First-principles data

| compound | space group | case | method | remark | result | observed |
|---|---|---|---|---|---|---|
| ZrIBr₂ | Ama2 | Te on the I site (TeI), 1 of 8 replaced | HISS | doubtful: the cells may differ in a second way, such as a distortion that only some of them made, so their differences needn't come from the stated change | density of states within about 0.4 eV of the Fermi level 0.076 states/eV per atom | - |
| wolframite-type MoNiO₄ | - | Ir on the Mo site (IrMo), 1 of 4 replaced | r²SCAN | not the ground state | net spin moment of the cell 7 μB; largest spin moment on one atom 1.589 μB | - |
| intermetallic Co₂Pt₃ | Fmmm | - | PET-OMat-S (machine-learned potential) | - | volume 14 Å³ per atom | - |
| TiMn2Al | Fm-3m | (110) surface, 6.2 Å film | r²SCAN | doubtful | surface energy 1.8 J/m² | - |
| intermetallic LaRhGa₅ | P4/mmm | Zn on the Ga site (ZnGa) (12-fold site), 1 of 20 replaced | HSE | - | density of states within about 0.4 eV of the Fermi level 0.262 states/eV per atom | - |
| calcium magnesium niobium oxide Ca₄MgNbO₆ | C2/m | - | OFR2 | - | density of states within about 0.4 eV of the Fermi level 0.403 states/eV per atom | - |
| Bi₂MnMgS₄Cl₂(010) slab | C2/m | 5.7 Å slab | r²SCAN+rVV10 | not the ground state | largest spin moment on one atom 4.484 μB | - |
| lithium silver gallium sulfide LiAgGa₂S₄ | I-4 | - | AK13 | doubtful | hole mass (harmonic mean over directions) 2.791 m_e | - |
| Nb4SiC2 | Cmcm | - | mBEEF | - | density of states within about 0.4 eV of the Fermi level 0.393 states/eV per atom | - |
| intermetallic LaPd₅Ag₂(100) slab | I4/mmm | 8.3 Å slab | GGA-PBEsol | - | computed band gap 0.0 eV | - |
| potassium silver fluoride K₃Ag₂F₇ | Ccce | neutral K vacancy (VK) (9-fold site), simulation box of 24 atoms | GGA-PBEsol | - | density of states within about 0.4 eV of the Fermi level 0.231 states/eV per atom | - |
| rubidium beryllium phosphide Rb₄BeP₂ | - | (11-20)-oriented film, about 9 Å thick, orientation given in the ordered crystal's axes, with tin in place of the outermost beryllium | vdW-DF3-opt1 | - | electron affinity 2.7 eV | - |
| Ta2VFe | P4/mmm | - | PET-OMat-S (machine-learned potential) | without LO-TO splitting | top optical phonon 278 cm⁻¹ | - |
| gold antimonide AuSb | Fm-3m | - | LDA | - | density of states within about 0.4 eV of the Fermi level 0.481 states/eV per atom | - |
| Zn₅MgS₅Te | P3m1 | neutral Zn interstitial (Znᵢ), 48-atom supercell, referenced to the pure elements | PET-OMat-S (machine-learned potential) | - | defect formation energy 1.6 eV | - |
| intermetallic Fe₂Pd₈Al | C2/m | - | MACE-MPA-0 (machine-learned potential) | - | shear modulus (Hill average) 52.18 GPa; Young's modulus (Hill average) 140.9 GPa; Poisson's ratio (Hill average) 0.351; longitudinal speed of sound in a polycrystal 4.737 km/s; transverse speed of sound in a polycrystal 2.272 km/s; elastic Debye temperature 309.9 K | - |
| intermetallic W₃Pd₁₃ | Amm2 | Hf on the W site (HfW) (next to 11 Pd and 1 W), 1 of 6 replaced | HSE | doubtful: it includes the strain energy of another functional's geometry | substitution energy -3.3 eV | - |
| niobium vanadium carbide Nb₂VC₂ | - | (001)-oriented film, about 11 Å thick, orientation given in the ordered crystal's axes, with chromium in place of the outermost vanadium | HSE | - | net moment 0.3 μB per atom | - |
| intermetallic Nb₂Co₇(001) slab | C2/m | 17.5 Å slab | HSE03 | doubtful: the cells may be in different spin or electronic states, so their differences needn't come from the stated change | net moment 1.2 μB per atom | - |
| Sc3AsSe2 | C2/m | (010) surface, 11.5 Å film | r²SCAN | - | surface energy 1.3 J/m² | - |
| MgPt6Sn | P4/mmm | neutral Pt vacancy (next to 4 Mg and 8 Pt), 32-atom cell, from the pure elements | r²SCAN | - | defect formation energy 2.1 eV | - |
| Ni₃Cr₃CaSr₂P₆ | F222 | - | r²SCAN | - | density of states within about 0.4 eV of the Fermi level 0.607 states/eV per atom; energy of mixing from SrCrNiP2 and CaCrNiP2 in the I-4m2 structure 6.534 meV/atom | - |
| neptunium selenide Np₂Se₅ | P4₂/nmc | - | rVV10 | doubtful: the k-mesh, or the interpolation on it, may be too coarse | largest spin moment on one atom 3.190 μB | - |
| ilmenite NiTiO3 | R-3 | Bi substituting for Ti, 1 in 8 | r²SCAN | not the ground state; doubtful | net spin moment of the cell 17 μB | - |
| AgSnCrSe3 | Cmcm | (110) surface, 10.8 Å film | vdW-DF2 | - | density of states within about 0.2 eV of the Fermi level 0.203 states/eV per atom; spin polarisation near the Fermi level 92.59 %; largest spin moment on one atom 2.948 μB | - |
| lanthanum cobalt nitride LaCoN₃ | C2/m | - | r²SCAN | - | shortest distance between two atoms 1.170 Å | - |
| imiterite (Ag2HgS2) | P21/c | - | HSE | - | computed band gap 1.5 eV | - |
| L10 HgPt(110) slab | - | 4.2 Å slab | GGA-PBEsol | - | surface energy 1.1 J/m² | - |
| M-carbon (C) | C2/m | neutral Li interstitial, 32-atom cell | GGA-PBEsol | - | largest shift of a host atom 0.329 Å | - |
| RbKSn2Bi2 | P3m1 | Te substituting for Bi (site 2 of 2), 1 in 8 | HSE | doubtful | substitution energy -0.2 eV | - |
| NiMnSe₃S | Cm | - | rev-vdW-DF2 | - | volume 18 Å³ per atom | - |
| potassium niobium oxide KNbO₃ | Pm-3m | - | GGA-PBEsol | - | volume 13 Å³ per atom | KNbO3 (P4mm): volume = 12.98 Å³/atom (diffraction) |